Simulation summary

At the PBE level, the point defect Y_Zr (site 1 of 2) in ordered Hf0.2Zr0.8O2 (No. 139) (25% Y-doped) (remark: doubtful) shows a net magnetic moment of the simulation cell (spin only) of 0.408 Bohr magnetons and a highest spin magnetic moment among all atomic sites of 0.112 Bohr magnetons. According to rSCAN, a (001) thin film of AlN (~8 Å thick, outermost Al replaced by Sc) has an ionization potential (IP) of 2.53 eV. At the PBE level, the (11-20) PbGe3 surface (No. 156) (6.3 Å slab) (remark: doubtful: it includes the strain energy of another functional's geometry) shows a specific surface energy of 0.52 J m⁻². According to PBE, the (11-20) YbBaPBr surface (No. 160) (8.9 Å slab) (remark: 4f levels left out) has an E_vac − E_CBM of 2.20 eV. At the HSE06 level, the (11-20) surface of GaAl3O6 (R-3) (4.9 Å film) shows a computed band-gap energy of 5.15 eV. In experiments on GaAl3O6 (alloy, R-3c), the band gap is 7.88 eV (film, XPS energy-loss onset). At the r²SCAN level, a (001) film of FeS2 (about 8 Å thick, with Te for the outermost S) shows an ionization potential (IP) of 4.59 eV. At the PBEsol level, the point defect V_Ge^{×} (site 5 of 9) in ordered Ge0.5625Si0.4375 (No. 6) (32-atom host supercell) shows a computed energy of the lowest unoccupied state relative to the highest occupied state of 0.000 eV. At the SevenNet-0 (machine-learned potential) level, the (10-11) Pb2Al2La surface (No. 164) (7.3 Å slab) shows a specific surface energy of 0.36 J m⁻². At the r²SCAN level, the (11-20) ordered Cd0.5Zn0.5Se surface (No. 156) (8.3 Å slab) shows a computed band-gap energy of 2.21 eV. In experiments on bulk Cd0.5Zn0.5Se (alloy, F-43m), the band gap is 2.1 eV (experimental value quoted from Adachi's 2009 compilation). According to vdW-DF-cx, the (0001) lonsdaleite Ge surface (H-terminated 6.6 Å slab) has an E_vac − E_CBM of 4.00 eV. According to PET-OMat-S (machine-learned potential), the point defect Fe_W (site 2 of 2) in Mo2W2NbC5 (No. 156) (1 out of 8) has a ΔE_sub of 1.94 eV. At the PBEsol level, the (100) InCo2Zr2 surface (No. 127) (7.1 Å slab) shows an E_vac − E_F of 3.59 eV. At the PBE level, rutile WO2 shows a mean atomic volume of 11.2 Å3/atom. When WO2 (P21/c) is measured, the volume is 11.09 Å³/atom (diffraction). According to PBEsol, the (10-10) Al2YN3 surface (No. 164) (13.4 Å slab) (remark: doubtful: it includes the strain energy of another functional's geometry) has a specific surface energy of 2.26 J m⁻². According to revPBE, a two-dimensional structure of Ga3Te2Se (remark: doubtful: it includes the strain energy of another functional's geometry) has a mixing enthalpy ΔH_mix with respect to GaTe and GaSe in the same 2D structure of 8.562 meV per atom. At the r²SCAN level, the (010) surface of ZrTi2N3 (Immm) (8.8 Å film) (remark: doubtful: it includes the strain energy of another functional's geometry) shows a specific surface energy of 1.51 J m⁻². At the r2SCAN+rVV10 level, a sheet of α-SnS (Pnma) (1 layer) shows an ionization potential (IP) of 4.95 eV. In experiments on SnS (Pnma), the ionisation energy is 4.71 eV (single crystal, 300 K, XPS). According to HSE06@PBE, Al2SbAs (P-4m2) has a computed band-gap energy of 1.30 eV. At the LDA level, the point defect N_C in rock-salt VC (1 out of 16) shows a DOS within ~0.4 eV of E_F of 0.529 states/eV per atom. According to r²SCAN, the point defect P_O in BiNbLi2O6 (No. 148) (16.7% P-doped) has a net magnetic moment of the simulation cell (spin only) of 1 Bohr magnetons and a highest spin magnetic moment among all atomic sites of 0.346 Bohr magnetons. At the HSE03 level, the point defect Si_Ge^{×} (site 3 of 3) in GeSi2 (No. 8) (36-atom host supercell) shows a computed max. energy gap near E_F of 0.984 eV and a computed energy of the lowest unoccupied state relative to the highest occupied state of 0.984 eV. At the PBEsol level, SnHfO4 (No. 12) shows an E_f of -2.66 eV atom⁻¹. According to PBEsol, the (010) IrHfSi2 surface (No. 31) (11.5 Å slab) (remark: doubtful: it includes the strain energy of another functional's geometry) has a specific surface energy of 1.89 J m⁻². At the PBE level, the point defect V_N^{×} (site 1 of 8) in ordered Sn0.5Ge1.5SiN4 (No. 6) (28-atom host supercell) (remark: doubtful) shows a net magnetic moment of the simulation cell (spin only) of 0.207 Bohr magnetons and a highest spin magnetic moment among all atomic sites of 0.036 Bohr magnetons.